Calculated properties

HfSnO4 (space group P-4m2) (on the lattice of HfTiO4) was studied in HSE06, where its calculated band gap E_g equals 3.6 eV.
ZrPtS2Se2 (space group C2/m) (-0.5% (100) biaxial strain) was studied in PBE+rVV10L, where its calculated band gap E_g equals 0.0 eV.
Zr2NbN3 (space group P-3m1) (+3.6% (11-20) biaxial strain) was studied in PBEsol, where its calculated band gap E_g equals 0.0 eV.
Within LDA, PbSnSb2 (space group R3m) is found to have a calculated band gap E_g of 0.0 eV.
Within PBEsol, Sc2YN3 (space group I4/mmm) (biaxially strained by +1.6% in the (001) plane, cell otherwise fixed) is found to have a calculated band gap E_g of 0.0 eV.
Within HSE06@PBE, GeBiSb3Te7 (space group P3m1) (remark: doubtful: the step to a band edge, which was taken from another method's bands, may not hold here) is found to have a calculated band gap E_g of 0.4 eV.
When PrO2 (Fm-3m) at ambient pressure is measured, the optical gap is 2.0 eV (from O 2p to Pr 4f states, at an unstated temperature, by diffuse reflectance). cubic PrO2 (pressurized to 12 GPa) was studied in LDA, where its calculated band gap E_g equals 0.0 eV.
Experimentally, TiZrO4 (alloy, Pbcn) at ambient pressure has a band gap of 3.65 eV (diffuse reflectance at room temperature). TiZrO4 (space group R-3m) (pressurized to 9 GPa) was studied in PBE, where its calculated band gap E_g equals 1.6 eV.